orthorhombic ruthenium iridium germanide RuIrGe2 [Pmc2_1, no. 26] was studied in hybrid DFT (HSE06), where its calculated band gap equals 0.00 eV. tetragonal PtPd intermetallic [I4_1/amd, no. 141] was studied in hybrid DFT (HSE06), where its density of states within about 0.2 eV of the Fermi level equals 1.300 states/eV per atom and its mean Fermi velocity equals 3.377 10⁵ m/s. Within hybrid DFT (HSE06), orthorhombic MnNi5 intermetallic [Cmmm, no. 65] is found to have a calculated band gap of 0.00 eV. tetragonal Pt2InSn intermetallic [P4/mmm, no. 123] was studied in hybrid DFT (HSE06), where its calculated band gap equals 0.00 eV. Within r2SCAN+SOC, rhombohedral titanium niobium tantalum carbide TiNb2TaC3 [R3m, no. 160] is found to have a density of states within about 0.2 eV of the Fermi level of 0.514 states/eV per atom. rhombohedral CaLa2Ir intermetallic [R-3m, no. 166] was studied in MS-PBEl, where its formation energy equals -0.41 eV/atom. Within hybrid DFT (HSE06), Sc2Co3Pt [R-3m] (remark: without LO-TO splitting) is found to have a highest zone-center phonon frequency of 334 cm-1. Within PET-OMat-S (machine-learned potential), CoCuPd8 [Cmmm] is found to have a lowest optical phonon at the zone centre (negative if imaginary) of 83.39 cm⁻¹. trigonal SrGe2Te3 [P-3m1, no. 164] was studied in SCAN, where its calculated smallest direct gap equals 1.202 eV. Within r2SCAN+SOC, SnCd4Se5 [I-4] is found to have a formation energy of -0.61 eV/atom. tetragonal Zr2Au3Ag intermetallic [P4mm, no. 99] was studied in DFT (PBEsol), where its density of states within about 0.2 eV of the Fermi level equals 0.535 states/eV per atom, its shear modulus (Hill average) equals 33.60 GPa, its Young's modulus (Hill average) equals 94.09 GPa, its elastic constant C11 equals 168.0 GPa, its elastic constant C12 equals 165.6 GPa and its elastic constant C13 equals 120.7 GPa. monoclinic MoWSiGe3 [Cm, no. 8] was studied in PBEsol+DMFT, where its largest lasting moment of a d shell in the paramagnet equals 0.032 μB, its largest instantaneous moment of a d shell equals 1.697 μB and its mass enhancement of the quasiparticles equals 1.031. As measured, unstrained CaS (Fm-3m) has a volume of 23.03 Å³/atom (diffraction). Within DFT (r2SCAN), hexagonal calcium sulphide [P6_3/mmc, no. 194] (uniaxial [11-20] strain of +1%) is found to have a volume of 23.6 Å³/atom. Within r2SCAN+rVV10, TiWSi2O8 [Imm2] is found to have a volume of 9.3 Å³/atom. Within DFT (PBEsol), triclinic InLiRb2Br2Cl4 [P-1, no. 2] is found to have a lowest optical phonon at the zone centre (negative if imaginary) of 17.36 cm⁻¹, a mean electronic relative permittivity of 3.026 and a long-wavelength refractive index (mean over directions) of 1.740. Within PET-OMat-S (machine-learned potential), tetragonal RuSn2 intermetallic [I4/mcm, no. 140] (under biaxial strain of +1.6% in the (100) plane, other dimensions fixed) is found to have a lowest optical phonon at the zone centre (negative if imaginary) of 76.84 cm⁻¹.